Simulation summary

Calculations on Ti2CaSr2O7 in No. 107 (uniaxially strained by +1.5% along [001]) with rigid-ion Morse (force field) yield a volume of 13 Å³/atom.

Calculations on CaIrO3 in Cmcm (at 12 GPa) with PET-OMat-S (machine-learned potential) yield a volume of 11 Å³/atom. In experiments on CaIrO3 (Cmcm) at ambient pressure, the volume is 11.34 Å³/atom (diffraction).

Calculations on BiSbTe3 in No. 9 (at a pressure of 1.5 GPa) with PBE yield a volume of 33 Å³/atom.

With CHGNet 0.3.0 (machine-learned potential), we obtain for MgZnO2 in P3m1 (+3% biaxial strain in the (0001) plane) a volume of 13 Å³/atom.